Computed values

* K2Te [Fm-3m], +5.4% shear strain between [001] and [110]: GGA-PBE (remark: without LO-TO splitting) top optical phonon 108 cm-1
* tetragonal Mg2SSe [No. 123], uniaxial [110] strain of +1.5%, laterally clamped: GGA-PBEsol (remark: without LO-TO splitting) top optical phonon 264 cm-1
* tetragonal Ni2SeO [No. 123]: PW91 (remark: doubtful; without LO-TO splitting) top optical phonon 317 cm-1
* hexagonal La2Ge [No. 194]: SevenNet-0 (machine-learned potential) (remark: without LO-TO splitting) top optical phonon 106 cm-1
* InTe, ultrathin sheet, cell parameters taken from InSe: PBE+D3(BJ)+SOC (remark: without LO-TO splitting) top optical phonon 221 cm-1
* tetragonal HfZrO4 [No. 115], under uniaxial strain of +1% in the [110] direction: GGA-PBEsol (remark: without LO-TO splitting) top optical phonon 650 cm-1
* rhombohedral HgMnTe2 [No. 160]: PET-OMat-S (machine-learned potential) (remark: not the ground state; without LO-TO splitting) top optical phonon 174 cm-1
* CdZnSe2 [P-4m2]: CHGNet 0.3.0 (machine-learned potential) (remark: without LO-TO splitting) top optical phonon 158 cm-1
* cubic HfSiO4 [No. 216], -0.75% biaxial strain parallel to (001): GGA-PBE (remark: without LO-TO splitting) top optical phonon 1061 cm-1; vs experiment: unstrained HfSiO4 (I41/amd): highest zone-centre phonon 1018 cm⁻¹ (Raman spectroscopy)
* trigonal ZrSi2CGe2 [No. 156]: PET-OMat-S (machine-learned potential) (remark: without LO-TO splitting) top optical phonon 688 cm-1
* rocksalt TaC [No. 225]: r²SCAN (remark: without LO-TO splitting) top optical phonon 535 cm-1
* GeSe, sheet: GGA-PBEsol (remark: without LO-TO splitting) top optical phonon 236 cm-1
* orthorhombic SiS2: LDA (remark: doubtful: it relaxed to a cell whose proportions differ from the given one's by over 8%; without LO-TO splitting) top optical phonon 619 cm-1; vs experiment: highest zone-centre phonon 630 cm⁻¹ (bulk chain structure of edge-sharing tetrahedra, Raman)
* α-SnO, +1.2% biaxial strain parallel to (001): r2SCAN+D3(BJ) (remark: without LO-TO splitting) top optical phonon 457 cm-1
* monoclinic ZrSi5N8 [No. 6]: PET-OMAD-S+D3(BJ) (machine-learned potential) (remark: without LO-TO splitting) top optical phonon 1097 cm-1
* trigonal CTa2 [No. 164], cell parameters taken from CV2: GGA-PBEsol (remark: without LO-TO splitting) top optical phonon 885 cm-1